In the lab, Be2KBO3F2 (R32) shows a = 4.427, c = 18.744 Å and a density of 2.41 g/cm³ (single crystal). Within PBEsol, Be2KBO3F2 (#155) is found to have an a-axis length of 4.432 Å, a c-axis lattice parameter of 18.80 Å, a ρ_calc of 2.397 g/cm^3, an average nearest-neighbor distance of 1.598 Å, a min. F–1NN distance of 1.531 Å and a d_max from F to its first coordination shell of 1.531 Å.
ZrGeO4 (I-4m2) was studied in r²SCAN+rVV10, where its reciprocal of the direction-averaged inverse hole effective mass equals 4.594 m0, its VRH shear modulus G equals 58.98 GPa, its Hill-averaged Young's modulus equals 161.0 GPa, its C11 equals 338.1 GPa and its C12 equals 114.1 GPa.
Measurements on unstrained ZnGeN2 (Pna21) find a volume of 11.40 Å³/atom (diffraction). Within LDA, zinc germanium nitride (#14) (-1% uniaxial strain along [100]) is found to have a mean atomic volume of 11 A^3/atom.
Within PBEsol, PdZrNb2Si4 (#6) is found to have a mean atomic volume of 16 A^3/atom.